DFT results

Task: estimate the CHGNet 0.3.0+D3(BJ) (machine-learned potential) result for a sheet of Al4TeSe2S (+1.5% biaxial strain in its plane) (remark: without LO-TO splitting).
Answer: top optical phonon 387 cm⁻¹

Task: estimate the PBEsol result for TiNiSi$_{4}$ (P4/mmm) (remark: without LO-TO splitting).
Answer: top optical phonon 395 cm⁻¹

Q: What does GFN1-xTB (tight binding) give for W2Mo2SeS7 (Cm) (remark: without LO-TO splitting)?
A: The top optical phonon is 433 cm⁻¹.

Q: What does MACE-MPA-0 (machine-learned potential) give for CuMg$_{4}$As$_{3}$ (P-6m2) (remark: without LO-TO splitting)?
A: The top optical phonon is 337 cm⁻¹.

Q: What does SCAN give for ordered In$_{0.5}$Al$_{0.5}$Sb (P-4m2) (+4.5% shear strain between [001] and [110]) (remark: without LO-TO splitting)?
A: The top optical phonon is 321 cm⁻¹.

Task: estimate the PBEsol result for Li$_{2}$Pd (P6/mmm) (remark: without LO-TO splitting).
Answer: top optical phonon 482 cm⁻¹

Q: What does PBEsol give for NaCl-type NaH (-2.25% biaxial strain in the (001) plane) (remark: without LO-TO splitting)?
A: The top optical phonon is 598 cm⁻¹.
Experiment gives unstrained NaH (Fm-3m) a highest zone-centre phonon of 500.3 cm⁻¹ (powder, zone-centre TO phonon).

Task: estimate the LDA result for SrCd2P2 (P-3m1) (remark: without LO-TO splitting).
Answer: top optical phonon 269 cm⁻¹